Simulation summary

GGA-PBEsol predicts that double perovskite strontium aluminum tantalate in Fm-3m has a mean atomic volume of 12 A^3/atom.
GGA-PBEsol gives TiCoSi in Pnma a mean atomic volume of 13 A^3/atom.
GGA-PBEsol predicts that Zn2Si in Fm-3m (+1% equibiaxial strain in (001)) has a mean atomic volume of 17 A^3/atom.
GGA-PBEsol predicts that RhSbSe in P213 has a mean atomic volume of 20 A^3/atom.
GGA-PBEsol predicts that HfWC in P31m has a mean atomic volume of 14 A^3/atom.
r2SCAN meta-GGA predicts that wurtzite aluminium nitride (uniaxial strain ε = -2% along [0001]) has a mean atomic volume of 10 A^3/atom. In the lab, unstrained AlN (P63mc) shows a volume of 10.43 Å³/atom (diffraction).
HSE06 hybrid DFT gives Al6Si5 in R-3c a mean atomic volume of 19 A^3/atom.
r2SCAN meta-GGA predicts that AuSn2Bi in C2/m has a mean atomic volume of 27 A^3/atom.